r2SCAN gives MnSeO3 (Pnma, No. 62) (remark: not the ground state) an a of 6.090 angstrom, a unit cell dimension b of 7.845 angstrom, a c lattice constant of 5.152 angstrom, a ρ of 4.909 g/cm³, a mean nearest-neighbor separation of 1.815 angstrom and a minimum interatomic distance of 1.725 angstrom. As measured, MnSeO3 (Pnma) has a = 6.094, b = 7.865, c = 5.143 Å (295 K, powder XRD, on the paper's own axes).
PET-OMat-S (machine-learned potential) gives a neutral La self-interstitial (La_i) in LaAuAl3 (I4mm, No. 107) (25-atom cell, from the pure elements) a defect formation enthalpy ΔH_f of 4.61 eV.
r²SCAN+D4 predicts that Sb at the S position (Sb_S) (site 1 of 5) in Zn6S5Se (Cm, No. 8) (1 in 10) (remark: doubtful: it includes the strain energy of another functional's geometry) has a ΔE_sub of 3.47 eV.
LDA predicts that a neutral Sb vacancy in Pd2SbHg (Fm-3m) (32-atom cell) has an electronic DOS in a window of about ±0.4 eV centered on the Fermi energy of 0.393 states/eV per atom.
r2SCAN gives the TcO2(0 1 0) surface (P2_1/c, No. 14) (7.1 Å film) a computed band gap of 0.00 eV.
LDA predicts that GdGaO3 (R3c, No. 161) has an average volume per atom of 10.9 A^3/atom.
PBEsol predicts that the MgZr2O5(0 0 1) surface (Cmcm, No. 63) (15.6 Å film) has an EA of 1.57 eV.
PBE gives Y2BiSbO7 (Imma, No. 74) an a of 7.506 angstrom, a unit cell dimension b of 7.653 angstrom, a c lattice constant of 10.82 angstrom, a ρ of 6.629 g/cm³, a mean nearest-neighbor separation of 2.134 angstrom and a mean Sb–neighbor distance (6 nearest neighbors) of 2.001 angstrom.
LDA gives PtCu3 (Pm-3m, No. 221) an electronic DOS in a window of about ±0.4 eV centered on the Fermi energy of 0.426 states/eV per atom.
PBE predicts that a neutral Se antisite on the S site (Se_S) in a sheet of GeSSe (48-atom cell, from the pure elements) has a defect formation enthalpy ΔH_f of 0.04 eV.
PBEsol gives Te2MoO9 (P-3m1, No. 164) (remark: doubtful) a hole effective mass (harmonic mean over directions) of 1.269 m_0.
PBE gives rhombohedral LaAlO3 a formation energy per atom of -3.32 eV/atom. As measured, it has a formation enthalpy of -3588 kJ/mol for La2Al2O6 (298 K).
BLYP gives CuPdSn8 (C222, No. 21) a formation energy per atom of 0.08 eV/atom.
LDA predicts that the matlockite-type BaFCl(1 0 0) surface (P4/nmm, No. 129) (11.1 Å film) has a valence band maximum below the vacuum level of 6.36 eV.
PBEsol predicts that Zn at the Ga position (Zn_Ga) (site 2 of 3) in GaAlAs2 (P3m1, No. 156) (1 in 9) has a ΔE_sub of 0.79 eV.
PBE+D3(BJ) gives a sheet of TiIrBr6 (C2, No. 5) (1 layer) a total magnetic moment per atom of 0.12 μB per atom.
PBEsol predicts that the (001) surface of TaSi2 (I4/mmm) (4.1 Å film) has a mean nearest-neighbor separation of 2.513 angstrom, a z_max − z_min of the slab's atomic positions of 2.463 angstrom and a minimum interatomic distance of 2.463 angstrom.
LDA gives the Sc2InAlN4(0 1 0) surface (C2/m, No. 12) (6.4 Å film) an EA of 3.58 eV.
r2SCAN predicts that the ScVSn2(1 0 0) surface (Pmn2_1, No. 31) (4.2 Å film) has a work function of 4.37 eV.
r2SCAN predicts that the Pb2SSe(11-20) surface (R-3m, No. 166) (4.3 Å film) has an EA of 3.02 eV.
PBE gives the (101) surface of MnSn2 (I4/mcm) (8.2 Å film) a work function of 4.33 eV.
rVV10 predicts that the Sn(0001) surface (P6_3/mmc, No. 194) (15.3 Å film, hydrogen-capped) (remark: doubtful) has an electronic DOS in a window of about ±0.2 eV centered on the Fermi energy of 0.025 states/eV per atom.
PBEsol gives the (111) surface of L12 Pd3Fe (Pm-3m) (6.6 Å film) a work function of 5.12 eV.
r2SCAN predicts that the thortveitite-type Mg2As2O7(1 1 0) surface (15.5 Å film) has a valence band maximum below the vacuum level of 7.99 eV.
HSE06 predicts that a (101) film of BaZn2As2 (about 8 Å thick (on the ordered crystal's own axes), with Bi for the outermost As) (remark: doubtful: the step to a band edge, which was taken from another method's bands, may not hold here) has a work function of 3.60 eV.
PBE gives substitutional Pd (Pd_Pt) in face-centered cubic Pt (1 in 27) an a of 3.966 angstrom, an average distance from the dopant site to its 12 nearest neighbors of 2.799 angstrom and a volume change per atom of -0.132 %.
LDA gives a sheet of MoSeTe (P-3m1, No. 164) (1 layer) (remark: doubtful) an EA of 3.68 eV.
LDA gives the Co2B(1 0 1) surface (I4/mcm, No. 140) (8.1 Å film) a total magnetic moment per atom of 0.63 μB per atom.
SevenNet-l3i5+D3(BJ) (machine-learned potential) predicts that YScAl3N5 (Imm2, No. 44) (remark: doubtful: the cell and its end members may not have kept one structure) has a mixing energy relative to YSc4N5 and YAl4N5 in the Immm structure of 77.65 meV per atom.
LDA predicts that a sheet of SbVC2 (R3m, No. 160) (1 layer) (remark: doubtful) has an EA of 5.73 eV.
LDA gives Na2AgAs (Cmcm, No. 63) an average volume per atom of 20.9 A^3/atom. As measured, Na2AgAs (C2221) has a volume of 22.60 Å³/atom (diffraction).
PBE gives the (010) surface of HfZrO4 (Cmmm) (6.9 Å film) an EA of 3.76 eV.